Formula  Space group  Case  Theory  Formation energy per atom [eV/atom]  experiment
C₁₈Hf₃₆Si₁₇Zn  P-6m2  -  r2SCAN  -0.84  -
Pd₇Pu  Fm-3m  -  r2SCAN  -0.39  -
Cd₂K₂O₃  P2₁/c  -  r2SCAN  -1.29  -
2H-S₂Sn  P-3m1  -  vdW-DF-cx  -0.45  formation enthalpy -153 kJ/mol, or -0.529 eV per atom
Zr15TiO32  P1  no spin  r2SCAN  -3.71  -
InTa2S4  Imm2  -  r2SCAN+rVV10  -1.11  -
La6CoPd2  P-62m  -  r2SCAN  -0.31  -
Mn3Fe2Si3  P63/mcm  -  r2SCAN  -0.37  -
MgNa₂SnTe₄  C2  -  r2SCAN+rVV10  -0.75  -
AgAsIn₂Se₂  I-4m2  -  HSE06+D3  -0.41  -
BaBiPb₃  R3m  -  r2SCAN  -0.36  -
Al₂LaPt₂  I4/mmm  -  r2SCAN  -1.21  -
RbK3Os2O6  P-3  -  r2SCAN  -1.43  -
Co₂Te₂V  Pnma  -  r2SCAN+rVV10  -0.13  -
HfRh6Al5  Cmmm  -  r2SCAN  -1.12  -
Cs₂HfSe₃  Cmcm  -  r2SCAN+rVV10  -1.62  -
LiGeF5  C2/c  -  r2SCAN  -2.82  -
C₅HfZr₅  Cm  -  r2SCAN  -0.98  -
Al₇La₂Mg  P-4m2  -  r2SCAN  -0.37  -
IrLa₅Se₄  I4/mmm  -  r2SCAN  -1.96  -
SrCd2Sb2  P-3m1  -  r2SCAN+rVV10  -0.64  -
Ca₈CoMn₈O₃₂Si₇  Cm  -  r2SCAN+U  -2.87  -
AlMnTa  Imma  -  r2SCAN  -0.31  -
O₂₄Ti₇Zr₅  Pc  -  r2SCAN  -3.49  -